Calculated properties

[hybrid DFT (HSE06)] Ca2CuO2F2 (space group I4/mmm): calculated energy gap = 0.0 eV
[hybrid DFT (HSE06)] La4Zn4Ge2InSn (space group Imm2): calculated energy gap = 0.0 eV
[WC] Be2Si2P3Bi (space group C2): calculated energy gap = 0.4 eV
[hybrid DFT (HSE06)] 2H beta-CuCNS, [0001], [1-100] shear strain component = +1.8%: calculated energy gap = 3.2 eV [experimental value: unstrained CuCNS (P63mc): band gap = 3.6 eV]
[hybrid DFT (HSE06)] RbBrF (space group I4/mmm): calculated energy gap = 3.7 eV
[SCAN+rVV10] ruthenium dioxide (space group P4_2/mnm): calculated energy gap = 0.0 eV [experimental value: band gap = 0 eV (a metal, no gap)]
[GW (G0W0@r²SCAN)] InGa3NP2As (space group Pmm2), biaxially strained by -1.5% in the (001) plane: calculated energy gap = 0.6 eV
[HSEsol] In3Al4SbAs6 (space group Cm): calculated energy gap = 1.2 eV
[PBEsol+DMFT] Cr2MoFe (space group Fm-3m) (remark: not the ground state): calculated energy gap = 0.0 eV
[DFT (LDA)] MgAlIn2 (space group I-4m2), biaxially strained by +3% in the (001) plane: calculated energy gap = 0.0 eV
[r²SCAN+SOC] HfTi4MoN6 (space group P4/mmm): calculated energy gap = 0.0 eV
[hybrid DFT (HSE06)] V3MoSe2Te6 (space group P3m1): calculated energy gap = 0.0 eV
[hybrid DFT (HSE06)] NbO2 (space group C2/m): calculated energy gap = 0.0 eV [experimental value: NbO2 (I41/a): band gap = 0.88 eV]
[hybrid DFT (HSE06)] Cd2GeSiN4 (space group I-4), on the lattice of Zn2GeSiN4: calculated energy gap = 3.3 eV
[PBEsol+DMFT] V2Sn (space group I4/mmm), biaxially strained by -1% in the (100) plane: calculated energy gap = 0.0 eV
[DD-RSH-CAM] Rb2PdAsP (space group P2_1/m), biaxially strained by -2.4% in the (001) plane: calculated energy gap = 1.9 eV
[DFT (PBEsol)] Cu2CdGeSTe3 (space group Cm): calculated energy gap = 0.0 eV
[hybrid DFT (HSE06)] Ga2S3 (space group Imm2), +1% biaxial strain in the (001) plane, other dimensions held: calculated energy gap = 2.6 eV [experimental value: unstrained Ga2S3 (α): band gap = 3.42 eV (77 K, transmission and reflectivity)]
[hybrid DFT (HSE06)] CuPt-ordered InGaP2, biaxially strained by +3% in the (10-10) plane: calculated energy gap = 1.1 eV [experimental value: unstrained InGaP2 (CuPt-ordered, R3m): band gap = 1.8 eV (298 K, approximate, spontaneously ordered sample)]
[HISS] ZrTi2CuCd2 (space group I4/mmm), constrained to the ZrTi2CuIn2 lattice: calculated energy gap = 0.0 eV
[DFT (PBEsol)] ZnZrF6 (space group R-3), +0.8% uniaxial strain along [0001]: calculated energy gap = 6.3 eV
[WC] CdIn2S2Se2 (space group C2): calculated energy gap = 1.1 eV [experimental value: CdIn2S2Se2 (phase not stated): band gap = 1.95 eV (298 K)]
[hybrid DFT (HSE06)] Cs3RbAu2P2 (space group Pm), biaxially strained by -3% in the (001) plane: calculated energy gap = 1.2 eV
[DFT (LDA)] Sr2Ir2GaSn (space group P4mm): calculated energy gap = 0.0 eV
[hybrid DFT (HSE06)] Cu2SnS2Te (space group Imm2), at 12 GPa: calculated energy gap = 1.3 eV
[DFT (LDA)] Ta4Pt (space group I4/m): calculated energy gap = 0.0 eV
[hybrid DFT (HSE06)] beta-molybdenum monoboride, biaxially strained by -0.8% in the (001) plane: calculated energy gap = 0.0 eV [experimental value: unstrained MoB (β, Cmcm): band gap = 0 eV (metallic, no gap)]
[PBEsol+SOC] MnPb (space group P2_13): calculated energy gap = 0.0 eV
[evGW@r²SCAN] MgMn5SSe5 (space group Cm), on the lattice of Ca5MgSSe5: calculated energy gap = 1.8 eV
[DFT (PBEsol)] Cd4Hg2STe5 (space group P3m1), +2% biaxial strain parallel to (0001), zero out-of-plane strain: calculated energy gap = 0.0 eV
[AK13] Ga4AlN5 (space group I-4): calculated energy gap = 3.0 eV [experimental value: Al0.2Ga0.8N (alloy, P63mc): optical gap = 3.88 eV (film, 298 K, n-type, on sapphire, transmission cut-off near 320 nm, optical transmission)]
[N12] W3Ta8Mo (space group Immm): calculated energy gap = 0.0 eV